Calculated properties

Experimentally, unstrained ZnTe (F-43m) has a highest zone-centre phonon of 176.8 cm⁻¹ (inelastic neutron scattering at room temperature). When ZnTe [F-43m] (+4.5% shear strain between [001] and [110]) is calculated with DFT-PBEsol (remark: without LO-TO splitting), the top zone-centre optical mode is 184 cm-1.